Calculated properties

Task: estimate the HSE06 hybrid DFT result for LaInF₆ (Fm3̄m) (remark: without LO-TO splitting).
Answer: highest optical phonon frequency at Γ 589 1/cm

Task: estimate the PET-MAD-S 1.6 (machine-learned potential) result for BaLa2Zn3 (P4/mmm) (remark: without LO-TO splitting).
Answer: highest optical phonon frequency at Γ 110 1/cm

Q: What does PET-MAD-S 1.6 (machine-learned potential) give for AlSiO₃ (P3̄1m) (remark: without LO-TO splitting)?
A: The highest optical phonon frequency at Γ is 911 1/cm.

Task: estimate the r2SCAN meta-GGA result for Tl2PdCl3Br (Amm2) (+0.8% uniaxial strain along [001]) (remark: without LO-TO splitting).
Answer: highest optical phonon frequency at Γ 313 1/cm

Measurements on unstrained Na2PdC2 (P-3m1) find a highest zone-centre phonon of 1862 cm⁻¹ (powder, Raman).
Q: What does DFT (PBEsol) give for Na2PdC2 (P-3m1) (-1.2% uniaxial strain along [0001]) (remark: without LO-TO splitting)?
A: The highest optical phonon frequency at Γ is 1880 1/cm.

Task: estimate the r2SCAN meta-GGA result for Nb₃Co₂Al₃ (P6̄2m) (at the lattice parameters of Nb₃Co₂In₃) (remark: without LO-TO splitting).
Answer: highest optical phonon frequency at Γ 254 1/cm

Q: What does r2SCAN meta-GGA give for Na₂TlInF₆ (R3) (remark: without LO-TO splitting)?
A: The highest optical phonon frequency at Γ is 472 1/cm.

Task: estimate the PET-OMat-S (machine-learned potential) result for CoAl₂ (P6̄2m) (remark: without LO-TO splitting).
Answer: highest optical phonon frequency at Γ 400 1/cm

Q: What does DFT (PBEsol) give for VO (P4/nmm) (under +0.75% shear between [100] and [001]) (remark: without LO-TO splitting)?
A: The highest optical phonon frequency at Γ is 488 1/cm.

Q: What does DFT (PBEsol) give for SrCdH₂O₂F₂ (Pm) (at the lattice parameters of CaCdH₂O₂F₂) (remark: without LO-TO splitting)?
A: The highest optical phonon frequency at Γ is 3327 1/cm.

Q: What does r2SCAN meta-GGA give for MnPbO₃ (R3̄) (remark: without LO-TO splitting)?
A: The highest optical phonon frequency at Γ is 693 1/cm.

Task: estimate the PET-OMat-S (machine-learned potential) result for LaHfAu₂Ga₂ (P6̄m2) (remark: without LO-TO splitting).
Answer: highest optical phonon frequency at Γ 200 1/cm